When unstrained RuAl (Pm-3m) is measured, the volume is 13.39 Å³/atom (diffraction). CHGNet 0.3.0 (machine-learned potential) predicts that B2 RuAl (space group Pm-3m) (+1% biaxial strain in the (111) plane) has a volume per atom of 13.6 Å^3/atom.
PET-OMat-S (machine-learned potential) gives Ga<sub>2</sub>AlSb<sub>3</sub> (space group Imm2) a volume per atom of 30.1 Å^3/atom.
PET-OMat-S (machine-learned potential) predicts that Si2CGe (space group P3m1) has a volume per atom of 15.4 Å^3/atom.
As measured, unstrained C (Fd-3m) has a volume of 5.67 Å³/atom (313 K, diffraction). CHGNet 0.3.0 (machine-learned potential) predicts that diamond (carbon) ((001) plane strained biaxially by -2%) has a volume per atom of 5.6 Å^3/atom.
PBE predicts that PbGe<sub>7</sub> (space group P3m1) (+2.4% axial strain in the [1-100] direction) has a volume per atom of 26.5 Å^3/atom.
PBE+D3(BJ) predicts that CuInGeSe<sub>4</sub> (space group I-4) ((001) plane strained biaxially by -1%) has a volume per atom of 25.0 Å^3/atom.
Tersoff (force field) gives Ge<sub>2</sub>Si<sub>3</sub> (space group C2/m) ((001) plane strained biaxially by +1%) a volume per atom of 21.3 Å^3/atom.
Measurements on Si3N4 (P31c) find a volume of 10.49 Å³/atom (diffraction). MACE-MPA-0 (machine-learned potential) gives α-Si3N4 (space group P31c) a volume per atom of 10.6 Å^3/atom.
SevenNet-0 (machine-learned potential) predicts that InGaAlAs<sub>3</sub> (space group P3m1) (+1.5% axial strain in the [11-20] direction) has a volume per atom of 25.7 Å^3/atom.
PET-MAD-S 1.6 (machine-learned potential) gives TaGeSi (space group I4mm) a volume per atom of 15.1 Å^3/atom.
Measurements on CuCl (P63mc) find a volume of 21.25 Å³/atom (diffraction). PBE gives NaCl-type copper monochloride a volume per atom of 16.9 Å^3/atom.
PBE gives BiAlPAs (space group Pmm2) a volume per atom of 28.3 Å^3/atom.
When unstrained TlCl (Pm-3m) is measured, the volume is 29.68 Å³/atom (diffraction). PET-OMat-S (machine-learned potential) predicts that TlCl (thallium monochloride) (space group Cmcm) ((100) plane strained biaxially by +0.5%) has a volume per atom of 33.7 Å^3/atom.
PBE gives GaAlN2 (space group P3m1) (-1% biaxial strain in the (0001) plane) a volume per atom of 11.0 Å^3/atom.
Measurements on unstrained MgB2 (P6/mmm) find a volume of 9.68 Å³/atom (diffraction). PBE predicts that hexagonal magnesium diboride (+4.5% axial strain in the [1-100] direction) has a volume per atom of 9.9 Å^3/atom.
PET-OMat-S (machine-learned potential) predicts that InGa<sub>5</sub>N<sub>6</sub> (space group Cm) has a volume per atom of 12.4 Å^3/atom.
PET-OMat-S (machine-learned potential) gives Co4HfNbSi4 (space group Cmmm) a volume per atom of 13.1 Å^3/atom.
r²SCAN+D3(BJ) predicts that Ga<sub>3</sub>PSb<sub>2</sub> (space group P3m1) (pressure: 3 GPa) has a volume per atom of 24.4 Å^3/atom.
GFN1-xTB (tight binding) predicts that ZrTi<sub>5</sub>N<sub>6</sub> (space group C2/m) has a volume per atom of 9.2 Å^3/atom.
In experiments on NiMn (Pm-3m), the volume is 13.23 Å³/atom (diffraction). PBEsol gives B2 NiMn (space group Pm-3m) a volume per atom of 11.8 Å^3/atom.
PBEsol predicts that ScHfFe<sub>4</sub> (space group F-43m) ((110) plane strained biaxially by -3%) has a volume per atom of 13.0 Å^3/atom.
Stillinger-Weber (force field) predicts that Hg4S3Te (space group P-4m2) (P-4m2 order) has a volume per atom of 27.0 Å^3/atom.
PBEsol gives γ′-Ni<sub>3</sub>Ga a volume per atom of 11.0 Å^3/atom.
PBE+D3(BJ) gives WMo<sub>3</sub>Se<sub>8</sub> (space group P-6m2) a volume per atom of 19.8 Å^3/atom.